* orthorhombic TaVO5 (tantalum vanadium oxide) (Cmcm), at 4 GPa: PBEsol volume 15.0 Å³/atom; vs measured: TaVO5 (Pnma) at ambient pressure: volume 16.19 Å³/atom (diffraction)
* CrNiAs2Se6 (C2), at 8 GPa: PBE net magnetic moment 0.20 μB/atom
* hexagonal TaMn2 intermetallic (P63/mmc), +1.6% biaxial strain in the (0001) plane, other dimensions held: WC density of states within about 0.4 eV of the Fermi level 1.462 states/eV per atom
* SrC2N2Se2 (C2/c), -3.6% uniaxial strain along [001], other dimensions held: PBEsol (remark: doubtful) hole mass (harmonic mean over directions) 1.999 m_e
* cubic nickel (Fm-3m), spins alternating (001) planes: PBE calculated band gap 0.00 eV; vs measured: Ni (Fm-3m): band gap 0 eV (a metal, no gap)
* monoclinic CuGaBr4 (copper gallium bromide) (C2/m): r2SCAN calculated smallest direct gap 0.624 eV
* orthorhombic Pb2ZrRuO6 (lead zirconium ruthenium oxide) (Pmm2): PBE density of states within about 0.2 eV of the Fermi level 0.315 states/eV per atom, spin polarisation near the Fermi level -47.49 %, largest spin moment on one atom 1.287 μB
* trigonal InGa3TeSe3 (P3m1), +2% uniaxial strain along [11-20]: PBE+D3(BJ) energy relative to the unstrained cell 2.017 meV/atom, uniaxial stress, positive in tension 1.246 GPa
* bcc magnesium: MEAM (force field) bulk modulus 38 GPa; vs measured: Mg (P63/mmc): bulk modulus 35.6 GPa (polycrystal)
* Sn3Se5S, isolated sheet: revTPSS (remark: doubtful) electron affinity 5.31 eV
* wurtzite indium phosphide (P63mc): WC elastic constant C33 127.8 GPa, elastic constant C44 26.08 GPa, Poisson's ratio (Hill average) 0.292, Vickers hardness (empirical estimate) 4.752 GPa, longitudinal speed of sound in a polycrystal 4.788 km/s, transverse speed of sound in a polycrystal 2.595 km/s; vs measured: InP (F-43m): Poisson's ratio 0.36, microindentation hardness 4.3 GPa (300 K), transverse speed of sound 3.08 km/s; InP (zincblende, F-43m): longitudinal speed of sound 5.13 km/s (300 K)
* monoclinic CuZn2O3 (copper zinc oxide) (C2): PBEsol (remark: doubtful) density of states within about 0.4 eV of the Fermi level 0.451 states/eV per atom, largest spin moment on one atom 0.544 μB
* rhombohedral SnGe4SeTe4 (R3m), -0.75% uniaxial strain along [0001]: PET-OMat-S (machine-learned potential) volume 28.3 Å³/atom
* Mo3C (Cmcm), at 6 GPa: r2SCAN+rVV10 volume 12.5 Å³/atom
* monoclinic GePb3C6 (Cm): PET-MAD-S 1.6 (machine-learned potential) formation energy 0.98 eV/atom
* trigonal Al4Se3S (P3m1): PET-MAD-S 1.6+D3(BJ) (machine-learned potential) bulk modulus 33 GPa